DFT results

According to PBE+D3, the (001) facet of α-cristobalite SiO2 (8.8 Å film) has an ionization potential of 7.80 eV. In the lab, SiO2 (amorphous) shows an ionisation energy of 9.4 eV. At the r2SCAN level, N substituting for O (site 3 of 6) in MgZn2O3 (P3m1) (16.7% N) shows a net spin moment of the cell of 1 μB and a largest spin moment on one atom of 0.737 μB. At the LDA level, Zn4ZrSb2As2 (P4/mmm, tetragonal) shows a density of states within about 0.4 eV of the Fermi level of 0.302 states/eV per atom. At the LDA level, the magnesium zinc oxide Mg3Zn2O5 (R-3m, rhombohedral) shows a computed widest gap near the Fermi level of 2.418 eV and a computed gap between filled and empty levels of 2.418 eV. According to rSCAN, the (110) surface of TiVGe4 (F222) (6.5 Å film) (remark: doubtful: it includes the strain energy of another functional's geometry) has a surface energy of 1.17 J/m2. According to PBE, Li5SbO5 (C2/m) has a lattice constant a of 9.790 Å, a lattice constant b of 4.060 Å and a lattice constant c of 5.858 Å. Measurements on Li5SbO5 (C2/m) find a = 9.724, b = 3.984, c = 5.792 Å (powder neutron diffraction, on the paper's own axes). At the PBEsol level, the (110) facet of Au-Cu-Al compound AuCuAl4 (Cmme, orthorhombic) (6.6 Å film) shows a computed band gap of 0.00 eV. At the PBE level, Ti3Co3Si2Ge (P-6, hexagonal) shows a magnetic moment of 0.05 μB/atom. At the RPBE+D3 level, the (111) surface of LiAu3 (Pm-3m) (6.9 Å film) (remark: doubtful) shows a density of states within about 0.2 eV of the Fermi level of 0.424 states/eV per atom. At the GFN1-xTB (tight binding) level, SnSi7C8 (F-43m, cubic) shows a shear modulus (Hill average) of 126.7 GPa, a Young's modulus (Hill average) of 313.2 GPa, an elastic constant C11 of 313.0 GPa, an elastic constant C12 of 139.8 GPa, an elastic constant C44 of 163.5 GPa and a highest zone-centre vibration of the computed cell of 751.7 cm⁻¹. At the PBE level, the (100) facet of tin antimonide SnSb (P4/mmm, tetragonal) (9.3 Å film) shows a surface energy of 0.34 J/m2. According to PBE+D4, the Mg_Tl defect (next to 3 Te and 1 Tl) in Tl2Ga2Se3Te (P3m1, trigonal) (25% Mg) has a computed gap between filled and empty levels of 0.000 eV.